Within GGA-PBEsol, Na2CrO4 (Cmcm) is found to have a lattice constant a of 5.855 Å, a lattice constant b of 9.216 Å, a lattice constant c of 7.105 Å, a density of 2.806 g/cm³, a mean distance to the nearest neighbour of 1.840 Å and a mean distance from Na to its 4 nearest neighbours of 2.384 Å. Experiment gives Na2CrO4 (Cmcm) a = 5.862, b = 9.251, c = 7.145 Å (diffraction, on the paper's own axes) and a density of 2.723 g/cm³ (orthorhombic, 298 K).

Br5 Cl1 La2 (Pm) was studied in GGA-PBEsol, where its mean distance from Cl to its 3 nearest neighbours equals 2.958 Å and its mean distance from Br to its 3 nearest neighbours equals 3.081 Å.

Within GGA-PBE, a (001)-cut slab of Fe2 Ni1 O3 (around 13 angstroms thick, outermost iron swapped out for copper) is found to have a density of states within about 0.2 eV of the Fermi level of 0.489 states/eV per atom, a spin polarisation near the Fermi level of -40.23 % and a largest spin moment on one atom of 3.779 μB.

Within GGA-PBE, GeSiO4 (I-4) is found to have a lattice constant a of 5.027 Å and a lattice constant c of 7.497 Å.

An O atom occupying a N lattice site (next to 1 Al and 3 Ga) in Al1 Ga1 N2 (P3m1) (1 out of 18) was studied in r²SCAN, where its theoretical widest gap near the Fermi level equals 3.005 eV and its theoretical gap between filled and empty levels equals 0.000 eV.

Within GGA-PBEsol, Fe1 Ni2 Pt1 (Pmmm) is found to have a net moment of 1.09 μB per atom.

Within PET-OMAD-S (machine-learned potential), Hf1 N3 Ti1 Zr1 (Imm2) (remark: without LO-TO splitting) is found to have a top optical phonon of 583 cm⁻¹.

Within GGA-PBE, NiAs-type lanthanum monoiodide is found to have a volume of 33.3 Å³ per atom. When it is measured, the volume is 32.46 Å³/atom (diffraction).

Within optB88-vdW, Ge2 O8 Si1 Sn1 (Pm) is found to have a hole mass (harmonic mean over directions) of 1.466 m_e.

Within GGA-PBEsol, Ge3 Pd4 Si1 (Pm) is found to have a density of 8.986 g/cm³, a mean distance to the nearest neighbour of 2.473 Å, a lattice constant a of 5.734 Å, a lattice constant b of 3.491 Å, a lattice constant c of 6.200 Å and a β of the conventional cell of 90.05 °.

a (010)-oriented Mo2 W3 surface (Fmmm) (4.5 Å slab) was studied in GGA-PBEsol, where its work function equals 4.64 eV.

Within GGA-PBEsol, a (100)-cut slab of Al1 Br1 N2 Sn1 (ca. 7 Å thick, in the ordered crystal's own setting, outermost Br sites occupied by Cl) is found to have a mean distance to the nearest neighbour of 1.985 Å, a height between the outermost atoms of 5.963 Å and a distance from a replaced site to the nearest atom of the rest of the film of 2.388 Å.

Within RPBE, a (100)-oriented Ge1 Pt2 Si1 surface (Pmma) (5.0 Å slab) is found to have a work function of 4.74 eV.

Within GGA-PBEsol, the (100) surface of MoGe2 (Pnma) (12.6 Å film) is found to have a density of states within about 0.2 eV of the Fermi level of 0.484 states/eV per atom.

Within LDA, a neutral Ni monovacancy in Ni1 Zr2 (I4/mcm) (24-atom supercell, Ni-rich conditions) is found to have a defect formation energy of 2.05 eV.

Within LDA, a (0001)-cut slab of silica (with a thickness of about 13 Å) is found to have an ionization potential of 8.70 eV.

Within rev-vdW-DF2, the (100) surface of alpha-TiO (C2/m) (9.7 Å film) is found to have a density of states within about 0.2 eV of the Fermi level of 0.523 states/eV per atom.

Within GGA-PBEsol, Nb1 O8 Ti2 W1 (Immm) is found to have an energy of formation of -2.72 eV per atom.

Within GGA-PBE, a (11-20)-oriented As1 I1 Mg2 surface (R3m) (8.8 Å slab) is found to have an electron affinity of 3.74 eV.

Within GGA-PBEsol, a (100)-oriented Ba1 In4 surface (I4/mmm) (9.9 Å slab) is found to have a theoretical band gap of 0.00 eV.

Within SevenNet-0 (machine-learned potential), the (010) surface of Au2O3 (Fdd2) (9.6 Å film) is found to have a surface energy of 0.69 J/m².

Within optB86b-vdW, a sheet of HfNbSe4 (P2/m) (1 layer) is found to have a density of states within about 0.2 eV of the Fermi level of 0.439 states/eV per atom.

Within r2SCAN+rVV10, Al1 Cl6 Ga1 (C2) (remark: doubtful: it includes the strain energy of another functional's geometry) is found to have an energy of formation of -1.59 eV per atom.

The (110) surface of Si3Ge2C3 (Fmm2) (4.7 Å film) was studied in vdW-DF-cx, where its electron affinity equals 4.33 eV.